Computed values

Q: What does r2SCAN give for Ge4 Nd1 Rh6 [No. 187] (16 GPa) (remark: 4f levels left out)?
A: The theoretical VBM–CBM gap is 0.00 eV.

Task: estimate the r²SCAN0 result for AgYS2O8 [C2/m].
Answer: photon energy at which the absorption coefficient reaches 10 μm⁻¹ 8.691 eV, R(589 nm) 4.845 %, n at 589 nm 1.565, imaginary part of the refractive index at 589 nm 0.000, n at 193 nm 1.692 and imaginary part of the refractive index at 193 nm 0.000

Task: estimate the PET-OMat-S (machine-learned potential) result for Cd2 Hg4 Se3 Te3 [No. 156].
Answer: average volume per atom 33.6 Å³ per atom

Q: What does vdW-DF-cx give for infinite-layer LaNiO2?
A: The DOS within ~0.2 eV of E_F is 0.318 states/eV per atom, the Fermi-surface average of v_F is 4.660 10⁵ m/s and the largest local spin magnetic moment μ_spin is 0.000 μ_B.

Q: What does r2SCAN give for O9 Pb3 Sn1 Ti1 Zr1 [No. 8]?
A: The unit-cell parameter a is 10.15 angstrom, the b-axis length is 5.729 angstrom, the c-axis lattice parameter is 7.086 angstrom, the density is 8.253 g/cm³, the average nearest-neighbor distance is 2.070 angstrom and the β (conventional cell) is 91.62 deg.

Q: What does r2SCAN give for N2 O5 Zr4 [No. 108]?
A: The conduction-band effective mass is 0.83 m_e.

Q: What does optB88-vdW give for Ni7 Pt1 [No. 187]?
A: The DOS within ~0.2 eV of E_F is 1.907 states/eV per atom, the spin polarization P close to the Fermi level is -79.30 % and the largest local spin magnetic moment μ_spin is 0.679 μ_B.

Q: What does r2SCAN give for Be1 Cd1 Mg4 S6 [No. 10]?
A: The average volume per atom is 17.6 Å³ per atom.

Task: estimate the PBEsol+D3 result for BaBi2Al2O7 [R32] (-3% uniaxial strain along [0001]).
Answer: theoretical VBM–CBM gap 3.36 eV

Q: What does r2SCAN give for Cl8 Hg2 Pd1 Rb2 [No. 12]?
A: The average volume per atom is 28.2 Å³ per atom.
Experiment gives Cl8 Hg2 Pd1 Rb2 (C2/m) a volume of 27.85 Å³/atom (diffraction).

Task: estimate the DD-r²SCANH result for C2H8FN4O4P [No. 9] (uniaxial [001] strain of -0.8%).
Answer: theoretical VBM–CBM gap 9.30 eV

Q: What does r2SCAN give for Al3 Ga1 Mg2 O8 [No. 160] (biaxially strained by +2.4% in the (10-10) plane)?
A: The conduction-band effective mass is 0.36 m_e.

Q: What does Hartree-Fock give for Au2 Se4 Si1 Zn1 [No. 31]?
A: The theoretical VBM–CBM gap is 7.82 eV.

Task: estimate the PBEsol result for Al6 Hf1 Sc2 Zr3 [No. 1] (remark: doubtful: it relaxed to a cell whose proportions differ from the given one's by over 8%).
Answer: E_form -0.44 eV atom⁻¹

Q: What does PET-OMat-S (machine-learned potential) give for Mg2 Pd1 Y3 [No. 123]?
A: The G_Hill is 20.99 GPa, the Young's modulus (Voigt–Reuss–Hill average) is 55.27 GPa, the second-order elastic constant C11 is 78.30 GPa, the second-order elastic constant C12 is 42.27 GPa, the second-order elastic constant C13 is 42.39 GPa and the second-order elastic constant C33 is 52.58 GPa.

Task: estimate the r²SCAN+rVV10 result for F2 Mn1 S6 [No. 12] (biaxially strained by -2.4% in the (010) plane).
Answer: maximum distance from Mn to its first-shell neighbors 2.137 angstrom and ε_zz (z normal to the (010) plane) 2.164 %